Simulation summary

DFT (PBEsol) run on tetragonal TiRhCu (#107) (remark: without LO-TO splitting) finished: top zone-centre optical mode = 256 cm-1
DFT (r2SCAN) run on BaSrCdAs2 (Cmc21), -2% biaxial strain in the (001) plane (remark: without LO-TO splitting) finished: top zone-centre optical mode = 185 cm-1
DFT (r2SCAN) run on 2H delafossite silver aluminate (remark: without LO-TO splitting) finished: top zone-centre optical mode = 807 cm-1; vs observed: AgAlO2 (3-layer polytype, R-3m): highest zone-centre phonon 711 cm⁻¹ (powder, Raman)
PET-MAD-S 1.6 (machine-learned potential) run on Ti2CSi MAX phase, +0.5% biaxial strain in the (0001) plane (remark: without LO-TO splitting) finished: top zone-centre optical mode = 586 cm-1
SevenNet-l3i5 (machine-learned potential) run on hexagonal-diamond Ge (P63/mmc), +2.4% biaxial strain in the (11-20) plane, other dimensions held (remark: without LO-TO splitting) finished: top zone-centre optical mode = 216 cm-1; vs observed: unstrained Ge (4-layer polytype, P63/mmc): highest zone-centre phonon 299 cm⁻¹ (powder, Raman)
DFT (r2SCAN) run on orthorhombic Ga3AlPAs3 (#25), +1.5% biaxial strain in the (001) plane (remark: without LO-TO splitting) finished: top zone-centre optical mode = 408 cm-1
PET-OMAD-S (machine-learned potential) run on tetragonal VPdNi2Ge2 (#99), at 10 GPa (remark: without LO-TO splitting) finished: top zone-centre optical mode = 327 cm-1
DFT (PBEsol) run on hexagonal Hf4ZnO2S (#187) (remark: without LO-TO splitting) finished: top zone-centre optical mode = 405 cm-1
DFT (r2SCAN) run on InGa2B2Sb5 (R3m) (remark: without LO-TO splitting) finished: top zone-centre optical mode = 540 cm-1
DFT (r2SCAN) run on monoclinic LiZrAsO5 (#15) (remark: without LO-TO splitting) finished: top zone-centre optical mode = 927 cm-1
hybrid DFT (HSE06) run on tetragonal Fe3Zn (#123) (remark: without LO-TO splitting) finished: top zone-centre optical mode = 256 cm-1
DFT (PBEsol) run on tetragonal BaMgSF2 (#99) (remark: without LO-TO splitting) finished: top zone-centre optical mode = 315 cm-1